DFT results

- Mo$_3$Ag (No. 123): DFT (LDA) volume 15.4 Å3/atom
- zinc-blende CdTe (No. 216): DFT-r2SCAN volume 35.3 Å3/atom; vs expt.: volume 34.01 Å³/atom (diffraction)
- LiMgPdSb (F-43m): DFT-PBE volume 17.9 Å3/atom
- B19 WIr, biaxially strained by +0.75% in the (001) plane: DFT-PBE volume 15.3 Å3/atom; vs expt.: unstrained WIr (Pmma): volume 14.78 Å³/atom (diffraction)
- GaBAs$_2$ (No. 115), under uniaxial strain of -2.4% in the [110] direction: DFT-PBEsol volume 17.7 Å3/atom
- Sr3Ga3SiGe2H3 (R3): DFT-PBE volume 19.7 Å3/atom
- ordered Cd$_{0.5}$Mg$_{0.5}$S$_{0.5}$Se$_{0.5}$ (No. 156): PET-OMAD-S (machine-learned potential) volume 25.4 Å3/atom
- SiC (No. 156), biaxially strained by -0.75% in the (0001) plane: r²SCAN+D4 volume 10.5 Å3/atom; vs expt.: unstrained SiC (24-layer polytype, R3m): volume 10.37 Å³/atom (diffraction)
- 3R-CuRhO$_2$, biaxially strained by +0.8% in the (0001) plane: MACE-MPA-0+D3(BJ) (machine-learned potential) volume 12.0 Å3/atom; vs expt.: unstrained CuRhO2 (R-3m): volume 11.71 Å³/atom (diffraction)
- ScPbS$_2$ (No. 123): PET-OMAD-S (machine-learned potential) volume 21.6 Å3/atom
- PbTiSe$_3$ (No. 99): DFT-PBEsol volume 26.6 Å3/atom
- AlB2-type ScB$_2$: DFT-PBEsol volume 9.9 Å3/atom; vs expt.: volume 10.08 Å³/atom (diffraction)
- HfTi3N4 (Pm-3m): PET-OMAD-S (machine-learned potential) volume 9.9 Å3/atom
- B2 IrAl, at 4 GPa: AM05 volume 13.1 Å3/atom
- Al$_2$BP$_3$ (No. 119), under uniaxial strain of +0.5% in the [100] direction: PET-OMat-S (machine-learned potential) volume 17.6 Å3/atom
- ordered Ba$_{0.75}$Sr$_{0.25}$S (No. 221): DFT-r2SCAN volume 32.1 Å3/atom
- SrMg$_2$As$_2$ (No. 164): DFT-PBEsol (remark: doubtful) volume 24.6 Å3/atom
- ordered Hf$_{0.25}$Zr$_{0.75}$C (No. 123): DFT-PBEsol volume 12.6 Å3/atom
- ordered Sc$_{0.5}$In$_{0.5}$N (No. 166), biaxially strained by -2.4% in the (10-10) plane: DFT-PBEsol volume 11.5 Å3/atom
- omega-phase Ti, at 3 GPa: GFN1-xTB (tight binding) volume 17.8 Å3/atom; vs expt.: Ti (P63/mmc) at ambient pressure: volume 17.66 Å³/atom (diffraction)
- ordered K$_{0.5}$Li$_{0.5}$F (No. 123): DFT-PBEsol volume 14.8 Å3/atom
- B32 NaIn: DFT-r2SCAN volume 24.6 Å3/atom; vs expt.: volume 24.63 Å³/atom (diffraction)
- NbIn (I41/amd): DFT-PBEsol volume 19.1 Å3/atom
- half-Heusler HfNiSn (F-43m): DFT-PBEsol volume 18.3 Å3/atom; vs expt.: volume 18.76 Å³/atom (diffraction)